DFT results

Task: estimate the DFT-PBEsol result for InGaAl2O6 in R3.
Answer: volume 10 Å³ per atom

Q: What does GW (G0W0 from PBE) give for Al2PAs in R3m (+3.6% biaxial strain in the (0001) plane)?
A: The calculated band gap is 1.9 eV.

Task: estimate the MACE-MPA-0+D3(BJ) (machine-learned potential) result for LiInBr2I2 in P2/m, no. 10.
Answer: volume 30 Å³ per atom

Task: estimate the DFT-PBEsol result for LaLuAl2O6 in I-42m, no. 121.
Answer: calculated smallest direct gap 3.797 eV

Task: estimate the DFT-r2SCAN result for a 2D slab of TiSiTe.
Answer: work function 4.9 eV

Task: estimate the PBE+U result for EuCu10P4 in C2/m, no. 12.
Answer: formation energy -0.3 eV per atom

Task: estimate the GW (G0W0 from LDA) result for YGaN2 in P3m1, no. 156.
Answer: calculated smallest direct gap 2.025 eV

Q: What does PBE+U give for FeCrVO6 in P42nm?
A: The largest spin moment on one atom is 4.270 μB.

Q: What does DFT-PBEsol give for WMoB4 in P-3m1 (+1.2% biaxial strain in the (0001) plane)?
A: The strain normal to the (0001) plane is -0.565 %.

Experiment gives PtCuAsS2 (Cmc21) a = 3.756, b = 15.876, c = 5.852 Å (diffraction, on the paper's own axes). Experiment gives unstrained PtCuAsS2 (daomanite, Ama2) a density of 7.57 g/cm³.
Task: estimate the DFT-r2SCAN result for PtCuAsS2 in Cmc21 (+1.2% uniaxial strain along [010]).
Answer: lattice constant a 3.745 Å, lattice constant b 16.02 Å, lattice constant c 5.862 Å, density 7.511 g/cm³, mean distance to the nearest neighbour 2.294 Å and shortest distance from As to its first shell of neighbours 2.279 Å

Q: What does PBEsol+D3 give for GaP in Fm-3m, no. 225 (lattice parameters set to InP values)?
A: The density of states within about 0.2 eV of the Fermi level is 0.651 states/eV per atom and the mean Fermi velocity is 7.540 10⁵ m/s.

Q: What does PET-OMat-S (machine-learned potential) give for K2RuCl3Br3 in R3m, no. 160 (biaxially strained by +3% in the (0001) plane)?
A: The volume is 31 Å³ per atom.